Calculated properties

With DFT-HSE06, we obtain for RbCaMn2Br8 in P-3, no. 147 a theoretical energy gap of 0.00 eV.

Calculations on NaGa(SeO4)2 in C2/m, no. 12 with DFT-r2SCAN yield a theoretical energy gap of 3.48 eV.

Calculations on Ca(HF2)F in Cmce, no. 64 with DFT-r2SCAN yield a theoretical energy gap of 8.48 eV.

With DFT-r2SCAN, we obtain for La2NiRu in Amm2 a theoretical energy gap of 0.00 eV.

Calculations on Ba3MgMo2O9 in C2, no. 5 with DFT-HSE06 yield a theoretical energy gap of 1.21 eV.

Experimentally, Os2Si3 (Pbcn) has a band gap of 2.3 eV (orthorhombic). Calculations on osmium sesquisilicide in Pbcn, no. 60 with DFT-HSE06 yield a theoretical energy gap of 1.43 eV.

With DFT-HSE06, we obtain for Hg2Os2O7 in Fd-3m, no. 227 a theoretical energy gap of 0.80 eV.

Calculations on Ba9Ge3N2 in P-3m1, no. 164 with DFT-HSE06 yield a theoretical energy gap of 0.00 eV.

Calculations on TlMnMoO6 in P312 with DFT-HSE06 yield a theoretical energy gap of 0.00 eV.

With DFT-HSE06, we obtain for FrCaPS4 in P21/m a theoretical energy gap of 3.71 eV.

Calculations on RbBe2UCl8 in R-3 with r2SCAN+U yield a theoretical energy gap of 2.67 eV.

Calculations on ScMgAu2Si2 in P-6m2, no. 187 with DFT-r2SCAN yield a theoretical energy gap of 0.00 eV.

With DFT-HSE06, we obtain for Ba2Sr2Bi2Se in I4/mmm, no. 139 a theoretical energy gap of 0.95 eV.

Calculations on CsLiSiAs2 in Cmme, no. 67 with DFT-HSE06 yield a theoretical energy gap of 1.51 eV.

Calculations on LaPd2Sb in R-3m, no. 166 with DFT-HSE06 yield a theoretical energy gap of 0.00 eV.

Calculations on zirconium germanate in I4_1/a, no. 88 with GW (G₀W₀@r2SCAN) yield a theoretical energy gap of 6.33 eV.

With DFT-HSE06, we obtain for Tl2UGeSe4 in P2/m, no. 10 a theoretical energy gap of 1.44 eV.

Calculations on Li3OsO4 in P2/c, no. 13 with DFT-HSE06 yield a theoretical energy gap of 2.72 eV.

With DFT-HSE06, we obtain for Li2LaAlO4 in I-42m a theoretical energy gap of 6.55 eV.

Calculations on MnP2O7 in P21/c with DFT-HSE06 yield a theoretical energy gap of 3.70 eV.

With DFT-HSE06, we obtain for Cs5AuI4 in I4/m a theoretical energy gap of 4.11 eV.

With DFT-r2SCAN, we obtain for Sc2Co3 in Immm, no. 71 a theoretical energy gap of 0.00 eV.

Calculations on Mg2PtAu4 in I4/mmm with DFT-HSE06 yield a theoretical energy gap of 0.00 eV.

With DFT-r2SCAN, we obtain for Sr12Zn6Al in Im-3, no. 204 a theoretical energy gap of 0.00 eV.

With DFT-HSE06, we obtain for CaZnNiF6 in P4_2nm, no. 102 a theoretical energy gap of 6.46 eV.

With DFT-HSE06, we obtain for MnIrS3 in R-3, no. 148 a theoretical energy gap of 0.00 eV.

With DFT-HSE06, we obtain for CsAuS2 in P4/mbm, no. 127 a theoretical energy gap of 1.99 eV.

With DFT-HSE06, we obtain for NaLiMnSe2 in P3m1, no. 156 a theoretical energy gap of 3.13 eV.

With DFT-HSE06, we obtain for Ni15In4Si in P4/mmm a theoretical energy gap of 0.00 eV.

Experiment gives SrNb2O6 (P21/c) a band gap of 4.18 eV (powder, UV-vis diffuse reflectance absorption edge). With DFT-HSE06, we obtain for strontium metaniobate in P-31m, no. 162 a theoretical energy gap of 5.29 eV.

Calculations on AgMnSe2 in Pm, no. 6 with DFT-HSE06 yield a theoretical energy gap of 0.61 eV.

Calculations on C18H38N4O7 in C2, no. 5 with DFT-HSE06 yield a theoretical energy gap of 6.36 eV.